First-principles data

Crystal	Symmetry	System	Functional	Remark	Result	measured
Mn3FeGe2	Amm2	(010) surface	DFT-r2SCAN	-	surface formation energy 1.21 J m-2	-
Mg2BN2Br	C2/c	(001) surface	DFT-r2SCAN	-	ionisation energy 6.03 eV	-
Ag2ZnSnTe4	I-4	-	DFT-r2SCAN	-	mass per unit volume 5.87 g/cm^3; formation energy ΔEcp relative to the most competing phases -11 meV atom⁻¹; cohesive energy per atom 2.71 eV/atom	-
CaAu₂O₄	I4₁/a	-	Boltzmann equation in r²SCAN+U	-	off-diagonal share of the phonon thermal conductivity at 300 K in an r2SCAN+U BTE calculation 1.70 %; lattice thermal conductivity anisotropy κ_max/κ_min at 300 K (r2SCAN+U, BTE) 1.09; lattice thermal conductivity along the least conductive direction at 300 K (BTE, r2SCAN+U) 10.98 W/mK; mean phonon Γ/ω (r2SCAN+U, 300 K) 1.1 %; average lattice thermal conductivity at 300 K (r2SCAN+U) 11.32 W/mK	-
Ca₂BiO₄ (221) surface	Pbam	-	r²SCAN+rVV10	perhaps lowered by a distortion	surface formation energy 0.82 J m-2	-
MgNi₄Al₈ (100) surface	I4/mmm	spin polarisation off	DFT-r2SCAN	-	surface formation energy 1.38 J m-2	-
Y4Co3Cu	Pmm2	-	DFT-PBEsol	-	G 25 GPa; Young's modulus (Y) 69 GPa	-
Cu₃In₂AlSe₆	C2	-	DFT-r2SCAN	-	maximum directional lattice thermal conductivity at 300 K from the Boltzmann transport equation with r2SCAN 4.62 W/mK	-
Ba2BiNbO6	R-3	-	r²SCAN+rVV10	with spin-orbit coupling	formation energy ΔEcp relative to the most competing phases 32 meV atom⁻¹	-
ordered CuGa₀.₅Al₀.₅SeS	C2	-	B3LYP	-	computed bandgap energy 2.28 eV	-
Ni3RuSi4	Pm	-	DFT-r2SCAN	-	mass per unit volume 6.56 g/cm^3; formation energy ΔEcp relative to the most competing phases 7 meV atom⁻¹; cohesive energy per atom 5.39 eV/atom; total density of states (TDOS) at EF 0.20 per eV per atom	-
AgCuZnSiTe₄	I4̄	-	r²SCAN+rVV10	-	G 21 GPa; Young's modulus (Y) 57 GPa	-
Sb3AsS6	Pmn21	-	r²SCAN+rVV10	-	E_f -0.26 eV/atom	-
ZrVO4	P2/c	-	derived from Berry phases for the Born charges (r²SCAN+U)	-	maximum principal-axis Born charge Z* for V 5.67 e	-
Ag₂AlBSe₄	I4̄	-	DFT-r2SCAN	-	lattice thermal conductivity κa at 300 K from r2SCAN BTE calculations 0.79 W/mK; b-axis κl at T = 300 K obtained by solving the BTE with the r²SCAN functional 0.79 W/mK; lattice thermal conductivity κL in the c direction at 300 K from the phonon BTE with the r2SCAN functional 0.60 W/mK; Λ50 at 300 K (phonon BTE, r2SCAN) 4.3 nm; average LTC at 300 K excluding isotope scattering, from r2SCAN Boltzmann transport calculations 0.74 W/mK; four-phonon scattering rate of heat-carrying phonons normalized to their total rate at 300 K (Boltzmann equation, r2SCAN functional) 26.0 %	-
graphite (C)	P63/mmc	(0001) surface	r²SCAN+rVV10	-	work function φ 4.33 eV	work function = 4.56 eV (graphite (HOPG), (0001) face, UPS secondary electron cut-off)